DFT results

Zr2AgAl (space group P4/mmm, No. 123)
functional: HSE06
computed band-gap energy: 0.00 eV

V5Pd (space group Cmmm), at 1.5 GPa
functional: r2SCAN
computed band-gap energy: 0.00 eV

Zr3MoW2Si3 (space group Amm2, No. 38)
functional: HSE06
computed band-gap energy: 0.00 eV

Hg3Zn3S4Te2 (space group Cm, No. 8)
functional: r2SCANh
computed band-gap energy: 0.94 eV

AgCs2AlF6 (space group Fm-3m, No. 225)
functional: LDA
computed band-gap energy: 3.20 eV

In3AlAs4 (space group Pmm2)
functional: HSE06
computed band-gap energy: 0.91 eV

Ti3RuCN3 (space group Pmm2, No. 25)
functional: LDA
computed band-gap energy: 0.00 eV

La4SnSe3 (space group I4/mmm, No. 139), +1.6% uniaxial strain along [100]
functional: HISS
computed band-gap energy: 0.00 eV

FrAu3S2 (space group P-3m1, No. 164), on the lattice of FrAg3S2
functional: HSE06
computed band-gap energy: 2.44 eV

hafnium germanate (space group C2221, No. 20)
functional: r2SCAN
computed band-gap energy: 5.21 eV

GaBrI2 (space group Cm), on the lattice of AlBrI2
functional: HSE06+D3
computed band-gap energy: 2.76 eV

SiN2 (space group Pa-3), +0.5% uniaxial strain along [110]
functional: HSE06
computed band-gap energy: 6.70 eV

Ta6AlSn (space group Pm-3, No. 200), on the lattice of Ta6AlGe
functional: PBEsol
computed band-gap energy: 0.00 eV

BaPbHf2O6 (space group Imm2)
functional: DD-r2SCANH+SOC
computed band-gap energy: 5.22 eV

Li2NaTaS4 (space group P-42m, No. 111)
functional: GW (G0W0 from HSE06)
computed band-gap energy: 5.92 eV

NbVFe2Sb2 (space group P-4m2, No. 115)
functional: GW (G0W0 from PBEsol)
computed band-gap energy: 0.38 eV

ordered SnGe1.5Si0.5N4 (space group R3m, No. 160), -1.5% uniaxial strain along [0001]
functional: optB88-vdW
computed band-gap energy: 1.68 eV

ordered InP0.5As0.5 (space group P3m1, No. 156)
functional: PBEsol
remark: doubtful: the gap is so narrow that the bands may be crossed or inverted
computed band-gap energy: 0.07 eV

ordered Cd0.25Hg0.25Zn0.5S (space group R3m, No. 160), -1.5% uniaxial strain along [11-20]
functional: r2SCAN+D3(BJ)
computed band-gap energy: 1.03 eV

tetragonal hafnia
functional: PBEsol
computed band-gap energy: 4.59 eV
experiment: HfO2 (P21/c): band gap = 5.9 eV

ZnGaAsS (space group R3m, No. 160), +2.25% biaxial strain in the (0001) plane, other dimensions held
functional: DD-RSH-CAM
computed band-gap energy: 1.83 eV

InAl3P4 (space group P3m1), +4.5% shear strain between [0001] and [1-100]
functional: HISS
computed band-gap energy: 2.41 eV

BiSbOS2 (space group P4/nmm, No. 129), +3% biaxial strain in the (001) plane
functional: HISS+SOC
computed band-gap energy: 0.68 eV

WPt2Ni (space group I4/mmm, No. 139)
functional: rev-vdW-DF2
computed band-gap energy: 0.00 eV